Simulation summary

With r²SCAN, at 300 K with vibrations, we obtain for BaLa2ZnO5 in I4/mcm a mean atomic volume at T = 300 K (r²SCAN, lattice vibrations included) of 15.58 A^3/atom. In the lab, it shows a volume of 15.38 Å³/atom (diffraction).

Calculations on K2Cd3Te4 in Pnma, no. 62 (temperature: 300) with r²SCAN+rVV10 yield a c-axis lattice thermal conductivity at 300 K from the Boltzmann transport equation with r2SCAN of 0.64 W/(m·K).

Calculations on NdScTe6 in C2/m, no. 12 with r²SCAN+rVV10 yield a ratio of the second-largest to the largest principal plasma energy of 0.98, a flat-surface solar absorptance of 42 %, a daylight transmittance at a film thickness of 10 nm of 45 %, a Q_LSP (−ε′/ε″) at 1064 nm of 2.41, a reflectance R at λ = 1064 nm of 70 % and an absolute reflectance anisotropy between polarizations at 1064 nm of 64 points.

With HSE, we obtain for La2P3N7 in P-421m a calculated band gap Eg of 4.20 eV.

With r²SCAN, we obtain for ε-Bi2O3(120) surface a surface energy σ of 0.32 J m-2.

With r²SCAN, we obtain for MgSc5O8 in F-43m a volume per atom of 12.2 A^3/atom.

With r²SCAN, we obtain for Zr2OsIrSb2 in P-4m2 a ΔEf of -0.79 eV/atom.

With r²SCAN, we obtain for MoGe2 in P6_222, no. 180 (temperature: 300) (remark: without scattering by electrons) a r2SCAN Boltzmann-transport lattice thermal conductivity κl along the best-conducting direction at 300 K of 9.85 W/(m·K), an isotopically pure average lattice thermal conductivity at 300 K (r2SCAN, BTE) of 7.41 W/(m·K), a κph,a (300 K, r2SCAN BTE) of 5.27 W/(m·K), a component of the lattice thermal conductivity tensor along b at 300 K (DFT-r2SCAN, BTE) of 5.27 W/(m·K) and a c-axis lattice thermal conductivity at 300 K from the Boltzmann transport equation with r2SCAN of 9.85 W/(m·K).

Calculations on the (11-20) surface of Cs3WMoN5 in R3c with r²SCAN yield a surface energy σ of 0.82 J m-2.

Calculations on the (111) facet of Ca4Al2Ge2O10(O2) in P1, no. 1 with r²SCAN+rVV10 (remark: may be polar) yield a surface energy σ of 1.37 J m-2.

With r²SCAN+rVV10, we obtain for Nb5GeSb2(111) surface in I4/mcm, no. 140 a work function of 4.16 eV.

Calculations on ordered Ge0.125Si0.875C in P-3m1, no. 164 with r²SCAN yield a magnetization M of 0.00 μ_B/atom.

Calculations on ordered HgGa2Ge0.5Si0.5P4(010) surface in Pm, no. 6 with r²SCAN yield a surface energy σ of 0.67 J m-2.

Calculations on TiOsIrAl(110) surface in F-43m, no. 216 with r²SCAN yield a surface energy σ of 2.94 J m-2.

With Boltzmann equation in r²SCAN, we obtain for MgAl2SiN4 in Pmn2_1, no. 31 (temperature: 300, grain: 20) a Tr(κL)/3 at 300 K from DFT (r2SCAN) and the Boltzmann transport equation of 102.22 W/(m·K), a lattice thermal conductivity along the least conductive direction at 300 K (BTE, r2SCAN) of 98.46 W/(m·K), a κL,max/κL,min at 300 K (r2SCAN, BTE) of 1.07, a r2SCAN BTE mode-averaged phonon linewidth normalized by frequency at 300 K of 0.29 %, a r2SCAN BTE coherent share of κ_lat at 300 K of 0.29 % and a mean phonon thermal conductivity κph at 300 K and 20 nm grain size calculated with the r2SCAN functional of 15.4 W/(m·K).

Calculations on Cu5ZnPt2O8 in Immm with r²SCAN+U yield a density ρ of 8.16 g/cm³.

Calculations on GaCr2Te4 in Fd-3m with r²SCAN yield a magnetization M of 0.95 μ_B/atom.

With r²SCAN, we obtain for ZrW2O8 in P-3m1, no. 164 a magnetization M of 0.00 μ_B/atom.

Calculations on BaSrMgMoO6 in F-43m with r²SCAN yield a ΔEf of -2.90 eV/atom.

Calculations on Cs2MnZrTa2O6F6 in C2/m, no. 12 with r²SCAN+U+rVV10 yield a bulk modulus K of 70 GPa.

Calculations on Ti3Ru2OsP3(110) surface in Cm, no. 8 with r²SCAN+rVV10 yield a surface energy σ of 2.39 J m-2.

Calculations on Os3Te2Se4 in Pbca, no. 61 with r²SCAN+rVV10 yield a ΔEf of -0.16 eV/atom.

With r²SCAN+rVV10, we obtain for Be2PoTe in P-4m2, no. 115 a shear modulus of elasticity of 39 GPa and a Young's modulus of 95 GPa.

With r²SCAN, we obtain for TaFeCo4 in P4/mmm, no. 123 a density ρ of 10.57 g/cm³, an atomisation energy per atom of 5.33 eV/atom and a D(EF) of 0.643 per eV per atom.

Calculations on Cu3PdO4 in Cmmm, no. 65 (temperature: 300) with Boltzmann equation in PET-MAD, on a structure that the potential relaxed and DFT didn't yield a ratio of coherences' conductivity κC to total lattice thermal conductivity at 300 K (Boltzmann equation, machine-learned force field) of 0.97 %, a MLIP-BTE ratio of four-phonon to total scattering for heat-conducting modes at T = 300 K of 9.7 %, a phonon MFP at 50% of cumulative κL at 300 K from the Boltzmann transport equation with an MLIP of 78.9 nm, a lattice contribution to the a-axis thermal conductivity at 300 K (MLFF + BTE) of 34.53 W/(m·K), a MLIP-based phonon thermal conductivity in the b direction at 300 K from Boltzmann transport theory of 26.63 W/(m·K) and a MLIP-based BTE lattice thermal conductivity along c at 300 K of 26.36 W/(m·K).

With r²SCAN+rVV10, we obtain for CsIn2Sb2 in Immm, no. 71 a Young's modulus of 21 GPa.

With r²SCAN+rVV10, we obtain for Hg2Ta3Se6 in P3m1, no. 156 a density ρ of 9.23 g/cm³, an energy above the convex hull of competing phases of 14 meV per atom, an atomisation energy per atom of 4.64 eV/atom and a D(EF) of 0.50 per eV per atom.

With r²SCAN, we obtain for the (110) surface of LaScP2O2N4 in C2/c a valence band maximum below the vacuum level of 5.56 eV.

Calculations on Sc4Zr5(11-23) surface in R-3m, no. 166 with r²SCAN yield a surface energy σ of 1.55 J m-2.

With r²SCAN, we obtain for Zr4CN in I41md a ΔEf of -1.04 eV/atom.

Calculations on CuSbTe2 in Cmc21 with HSE yield a calculated minimum vertical gap between the valence and conduction bands of 0.92 eV.

Calculations on LiGaGe2N4 in I-42m (temperature: 300, mass of: Li, mass: 24.0) with Boltzmann equation in r²SCAN+rVV10, with Li's mass set to 24 yield a relative coherence contribution to the lattice thermal conductivity at 300 K (BTE, r2SCAN, one element's mass changed) of 0.22 %, a r2SCAN BTE 4ph share of heat-carrying phonon scattering at T = 300 K with mass substitution on one element of 1.9 %, a phonon mean free path at 50% cumulative lattice thermal conductivity at 300 K (BTE, r2SCAN, one element's mass changed) of 243.9 nm, a κph,a (300 K, r2SCAN BTE, modified mass for one atomic species) of 71.66 W/(m·K), a r2SCAN lattice thermal conductivity κ_lat in the b direction at 300 K from the Boltzmann transport equation with one element's mass altered of 71.66 W/(m·K) and a κL along c at 300 K (r2SCAN BTE, mass of one atomic species changed) of 71.65 W/(m·K).